Calculated properties

Calculations on Cs2B3ON3 (P321) with HSE yield a calculated min. direct gap of 1.49 eV and a calculated Eg (with SOC) of 1.48 eV.
With HSE, we obtain for HgAg2GeTe3Se (Cm) a calculated min. direct gap of 0.52 eV and a calculated Eg (with SOC) of 0.35 eV.
With HSE, we obtain for ilmenite-type MgGeO3 a calculated min. direct gap of 6.14 eV and a calculated Eg (with SOC) of 6.00 eV. In the lab, MgGeO3 (Pbca) shows an optical gap of 5.68 eV (polycrystal, 295 K, diffuse reflectance).
Calculations on ScCsTeSe (P21/m) with HSE yield a calculated min. direct gap of 1.65 eV and a calculated Eg (with SOC) of 1.47 eV.
Calculations on Al2GaSrLiN4 (P-1) with HSE yield a calculated min. direct gap of 4.33 eV and a calculated Eg (with SOC) of 4.15 eV.
Calculations on Zr2Ba3S7 (P42/mnm) with HSE yield a calculated min. direct gap of 1.66 eV. When it is measured, the band gap is 1.28 eV (single crystal, 295 K, photoluminescence peak).
Calculations on Ni4ZnO8 (R-3m) with HSE yield a calculated min. direct gap of 1.57 eV, a crystallographic density Dx of 5.19 g/cc and an E_hull (compound itself excluded from the hull) of 190 meV per atom.
With HSE, we obtain for Mo3W13S31 (R3m) a calculated min. direct gap of 0.96 eV.